First-principles data

According to LAK, Al1 Fe1 Mo1 (No. 107) has a theoretical band gap of 0.00 eV.
According to LDA, iodine pentoxide (I2O5) (No. 14) has a theoretical band gap of 2.77 eV.
According to PBE, Hf2NbN2 (R3m) has a theoretical band gap of 0.00 eV.
According to PBE0, Ge2TeSe (R3m) has a theoretical band gap of 1.05 eV.
According to PBEsol, ordered Ge0.5Si0.5O2 (No. 5) (+2.4% equibiaxial strain in (001), other strain components zero) has a theoretical band gap of 4.27 eV.
According to HSE06@PBE, La2 Lu1 O6 Y1 (No. 156) (uniaxial strain ∥ [0001]: +0.5%) has a theoretical band gap of 6.00 eV.
According to PBE, Mg2PdZn (P4/mmm) (+1% uniaxial strain along [001], other dimensions held) has a theoretical band gap of 0.00 eV.
According to PBE, a two-dimensional crystal of vanadium pentoxide (V2O5) (ε_biax = +1.5% in plane) has a theoretical band gap of 1.50 eV.
At the WC level, ordered Mg0.75Zn0.25O (No. 221) (+0.75% [001]/[110] shear strain) shows a theoretical band gap of 2.24 eV.
At the GW (G0W0@PBE) level, vacancy-ordered double perovskite Rb2SnBr6 (Fm-3m) shows a theoretical band gap of 3.29 eV.
According to HSE06, Fe3 Li3 O8 Pd1 (No. 166) has a theoretical band gap of 2.61 eV.
Experimentally, unstrained CuScO2 (3-layer polytype, R-3m) has an optical gap of 3.88 eV (powder, UV-vis absorption spectra). At the PBE level, CuScO2 (R-3m) (on the lattice of CuInO2) shows a theoretical band gap of 2.25 eV.
According to PBE0@PBE, AlB5N6 (R32) (+2% biaxial strain in the (0001) plane, other dimensions held) has a theoretical band gap of 5.79 eV.
At the HSE06@PBE level, NaSnIBr2 (P4/mmm) shows a theoretical band gap of 0.58 eV.
At the GLLB-SC level, a sheet of GeTe shows a theoretical band gap of 1.36 eV.
According to GW (G0W0@PBEsol), O6 Sr2 Ti1 Zr1 (No. 123) (external pressure of 15 GPa) has a theoretical band gap of 4.22 eV.